DFT results

Q: What does rev-vdW-DF2 give for ZnPbO2 (#99) (ε_[110] = +1.2%, uniaxial)?
A: The mean lateral strain ε_lat is -0.562 %.

Task: estimate the PBE+D3(BJ) result for 3R-WS2 (#160).
Answer: lattice parameter a 3.157 angstrom, c-axis lattice parameter 18.11 angstrom, density 7.904 g/cc and mean nearest-neighbour (NN) spacing 2.407 angstrom
As measured, WS2 (R3m) has a = 3.162, c = 18.5 Å (rhombohedral) and a density of 7.73 g/cm³ (3R).

Q: What does DFT-PBEsol give for MgGeNP (#156) (ε_[11-20] = -1%, uniaxial)?
A: The mean lateral strain ε_lat is 0.215 %.

Q: What does HSE06@PBE give for Cd3SSeTe (Imm2) (-1% biaxial strain in the (001) plane)?
A: The computed band gap is 1.12 eV.

Task: estimate the optB88-vdW result for W5ZrN6 (#12).
Answer: N(E) within ~0.4 eV of EF 0.423 states/eV per atom

Q: What does DFT-PBEsol give for Au (#225)?
A: The second-order elastic constant C44 is 38.04 GPa, the VRH Poisson's ratio is 0.430, the longitudinal wave speed cL in a polycrystal is 3.320 km s⁻¹, the polycrystalline transverse sound velocity is 1.161 km s⁻¹ and the Debye temperature (elastic) is 152.0 K.
When it is measured, the C44 is 42 GPa (fcc), the Poisson's ratio is 0.412 (treated as isotropic solid), the longitudinal speed of sound is 3240 m/s (293 K, hard-drawn), the transverse speed of sound is 1.2 km/s (polycrystal, 295 K) and the Debye temperature is 162 K (calorimetric, limit T to 0 K).

Q: What does DFT-PBEsol give for Fe2CoNi (Cmmm)?
A: The V/N is 10.8 A^3/atom.

Task: estimate the DFT-PBEsol result for rutile GeO2.
Answer: heat of formation -1.74 eV atom⁻¹
As measured, it has a formation enthalpy of -580.1 kJ/mol (298.15 K).

Q: What does rVV10 give for PbSiSb2 (R3m) (at 2 GPa)?
A: The lattice parameter a is 3.772 angstrom, the c-axis lattice parameter is 29.51 angstrom, the density is 6.559 g/cc, the mean nearest-neighbour (NN) spacing is 2.720 angstrom and the average first-shell bond length around the Sb site is 2.567 angstrom.

Q: What does DFT-PBEsol give for GaP (R-3m) (-1% biaxial strain in the (11-20) plane)?
A: The V/N is 19.9 A^3/atom.
In experiments on unstrained GaP (F-43m), the volume is 20.24 Å³/atom (diffraction).

Q: What does PBE+D3 give for cubic InAs (#216) (applied [001]–[110] shear of +1.8%)?
A: The strain-induced change in total energy is 0.912 meV/atom and the shearing stress (τ) is 0.580 GPa.

Q: What does SevenNet-l3i5 (machine-learned potential) give for SnGeC14 (P-4m2)?
A: The V/N is 7.6 A^3/atom.

Task: estimate the hybrid DFT (HSE06) result for LiCs2SbCl6 (#123).
Answer: computed band gap 0.61 eV

Task: estimate the HSE06@PBE result for In2GeSiO7 (Cm) (+2% biaxial strain in the (010) plane).
Answer: computed band gap 4.13 eV

Q: What does DFT (LDA) give for MnFeNi6 (P4/mmm) (-3.6% biaxial strain in the (001) plane)?
A: The magnetic moment is 1.11 μ_B/atom.

Q: What does PBE+D3(BJ) give for ReMoW2S8 (#44)?
A: The longest W–neighbour distance in the first coordination sphere is 2.409 angstrom.